{"formula": "LuNiAs", "sg": "F-43m", "xc": "HSE", "calculated bandgap energy [eV]": 0.7}
{"formula": "InP8N14", "sg": "Pmm2", "xc": "HSE", "calculated bandgap energy [eV]": 4.4}
{"formula": "YGeSiH4BrF2", "sg": "P2/m", "xc": "HSE", "calculated bandgap energy [eV]": 3.3}
{"formula": "Pb2Sn2Sb2Te", "sg": "R-3m", "xc": "r²SCAN", "calculated bandgap energy [eV]": 0.0}
{"formula": "InGaSe3", "sg": "P3m1", "xc": "evGW0", "calculated bandgap energy [eV]": 1.6}
{"formula": "PtBe5", "sg": "F-43m", "xc": "r²SCAN", "calculated bandgap energy [eV]": 0.1}
{"formula": "Na2SnSbI", "sg": "R3m", "xc": "HSE06+D3", "calculated bandgap energy [eV]": 1.4}
{"formula": "zircon-type LuPO4", "sg": "I4_1/amd", "experiment": "optical gap = 8.6 eV (host exciton creation energy)", "xc": "HSE", "calculated bandgap energy [eV]": 8.0}
{"formula": "Pb4CuSe4Br", "sg": "P3m1", "xc": "HSE", "calculated bandgap energy [eV]": 1.1}
{"formula": "ordered GeTe0.75Se0.25", "sg": "R-3m", "xc": "r2SCAN+rVV10", "calculated bandgap energy [eV]": 0.2}
{"formula": "(SF3)(BF4)", "sg": "Cmc21", "xc": "HSE06+D3", "calculated bandgap energy [eV]": 7.8}
{"formula": "PbBi2Si3O9(TeO3)", "sg": "P2_13", "xc": "HSE", "calculated bandgap energy [eV]": 5.0}